Calculated properties

| formula | space group | system | theory | remark | result | lab value |
|---|---|---|---|---|---|---|
| h-BN | - | started as P63/mmc | rev-vdW-DF2 | - | average volume per atom 8.9 Å³/atom | volume 9.04 Å³/atom (diffraction) |
| CuIn2Al3O8 | Cm | -1.5% biaxial strain in the (001) plane, other dimensions held | MACE-MPA-0 (machine-learned potential) | - | strain-induced change in total energy 5.947 meV atom⁻¹; average in-plane stress (σxx + σyy)/2 (tensile > 0) -5.783 GPa | - |
| NaLaMn2O6 | P4/mmm | - | PBEsol | not the ground state | length of lattice vector a 3.746 Å; unit-cell parameter c 7.594 Å; crystal density 5.732 g/cc; mean distance to the closest neighbouring atom 2.018 Å; shortest La–neighbor distance in the first coordination shell 2.582 Å; largest La–ligand distance in the first coordination shell 2.649 Å | - |
| ZnMn2Se4 | No. 227 | -1% biaxial strain in the (001) plane | PBEsol | - | average volume per atom 20.2 Å³/atom | - |
| Ti3Ir | No. 223 | on the lattice of Ti3Hg | LAK | - | D(E) averaged from about 0.2 eV below to about 0.2 eV above EF 1.306 states/eV per atom | - |
| InGa3Al2N6 | No. 115 | +3% biaxial strain in the (001) plane | PBE | - | average volume per atom 12.3 Å³/atom | - |
| PtAg | P-6m2 | +2.25% uniaxial strain along [0001] | r2SCAN | - | average volume per atom 16.3 Å³/atom | - |
| YAlGa2N4 | No. 82 | -0.8% uniaxial strain along [001] | r2SCAN | - | average strain perpendicular to the loading direction 0.320 % | - |
| Au2Ag3In5Sn2 | No. 8 | - | PBEsol | - | D(E) averaged from about 0.4 eV below to about 0.4 eV above EF 0.364 states/eV per atom | - |
| V3S2 | R32 | - | PET-OMat-S (machine-learned potential) | - | formation enthalpy -0.47 eV per atom | - |
| Ga4P2AsSb | No. 8 | - | PBE | - | crystal density 4.717 g/cc; mean distance to the closest neighbouring atom 2.431 Å; length of lattice vector a 13.44 Å; b-axis length 4.060 Å; unit-cell parameter c 7.043 Å; angle between the a and c axes of the conventional cell 100.0 degrees | - |
| WS3 | No. 221 | +1.5% biaxial strain in the (001) plane | GFN1-xTB (tight binding) | - | average volume per atom 26.1 Å³/atom | - |
| GaB4N5 | No. 160 | - | r2SCAN | - | computed energy band gap 2.77 eV | - |
| Hg4SeTe3 | R3m | - | PET-OMAD-S (machine-learned potential) | without LO-TO splitting | ω_max(Γ) 160 cm^-1 | - |
| Co2Ni | No. 140 | - | PBEsol | - | computed energy band gap 0.00 eV | - |
| BaSrMgTeO6 | No. 216 | - | SevenNet-0 (machine-learned potential) | - | average volume per atom 13.5 Å³/atom | - |